r2SCAN+D3(BJ) run on Ta2Se (P4/nmm), +1.6% uniaxial strain along [100] finished: mean atomic volume = 18.8 Å^3/atom [observed: unstrained Ta2Se (P4/nmm): volume 18.67 Å³/atom (diffraction)]